First-principles data

compound; space group; case; method; remark; result; experimental value
Cu3Au-type TiPt3; -; +2.4% biaxial strain in the (001) plane, other dimensions held; AM05; "doubtful: the differences between the cells may be largely numerical noise or rounding; without LO-TO splitting"; highest Γ-point phonon frequency 157 1/cm; -
CsSe2O6; Fd-3m; -; r2SCAN+D4; -; density of states within about 0.4 eV of the Fermi energy 0.065 states/eV per atom; -
HgGaSSe; -; sheet; DFT (PBE); -; "cell parameter a 3.575 angstrom; mean NN distance 2.525 angstrom; separation of the outermost nuclei along the surface normal 5.645 angstrom; shortest bond length from Se to its first coordination sphere 2.861 angstrom; maximum distance from Se to its first-shell neighbors 2.861 angstrom"; -
CdHgZn2S4; P3m1; -1.2% biaxial strain in the (0001) plane; SevenNet-0 (machine-learned potential); -; "ΔE vs. the undeformed cell 2.081 meV/atom; mean in-plane normal stress in the tension-positive convention -1.216 GPa"; -
Sn3Ge2Si; Cm; -; DFT (PBEsol); -; atomic volume 28 A^3/atom; -
MnBiScTe4; -; freestanding sheet; RPBE; doubtful; ionization energy 5.3 eV; -
ReO3-type ScF3; -; -; r2SCAN meta-GGA; -; "shear modulus (VRH average) 43.44 GPa; Young's modulus (Voigt–Reuss–Hill average) 112.9 GPa; elastic stiffness constant C11 254.5 GPa; elastic stiffness constant C12 13.42 GPa; elastic stiffness constant C44 18.29 GPa"; -
zinc-blende InAs; F-43m; -; revPBE; without LO-TO splitting; highest Γ-point phonon frequency 194 1/cm; highest zone-centre phonon = 221.8 cm⁻¹ (polycrystal, 295 K, micro-Raman)